First-principles data

Q: What does r²SCAN give for tetragonal Ru₄Al₃B₂ (No. 123)?
A: The atomic volume is 11.7 Å3/atom.

Q: What does HSE06+D3 give for rhombohedral K₄CdAs₂ (No. 166)?
A: The atomic volume is 36.0 Å3/atom.
Experiment gives it a volume of 38.42 Å³/atom (diffraction).

Task: estimate the HSE result for monoclinic BeSiAsP (No. 9).
Answer: atomic volume 17.7 Å3/atom

Task: estimate the r²SCAN result for sillenite Bi₁₂BO₂₀.
Answer: atomic volume 15.3 Å3/atom